{"compound": "B32 GaLi", "method": "AM05", "average volume per atom [Å3/atom]": 14.8, "measured": "volume 14.67 Å³/atom (diffraction)"}
{"compound": "SnSSe", "space_group": "P3m1, #156", "method": "DFT (LDA)", "theoretical band gap [eV]": 0.23, "measured": "SnSSe (alloy, P-3m1): band gap 1.59 eV (nanostructure, diffuse reflectance)"}
{"compound": "AlMo intermetallic", "space_group": "P4/mmm, #123", "method": "DFT-PBE", "D(E) averaged from about 0.2 eV below to about 0.2 eV above EF [states/eV per atom]": 0.692, "Fermi velocity averaged over the Fermi surface [10⁵ m/s]": 6.603}
{"compound": "BaCaAu2Si2", "space_group": "Pmm2", "system": "-1.5% uniaxial strain along [001]", "method": "DFT-PBEsol", "unit cell dimension a [angstrom]": 4.258, "lattice parameter b [angstrom]": 4.645, "c-axis lattice parameter [angstrom]": 7.327, "ρ [g/cm³]": 7.190, "mean nearest-neighbour (NN) spacing [angstrom]": 2.721, "d_min(Ca–first shell) [angstrom]": 3.298}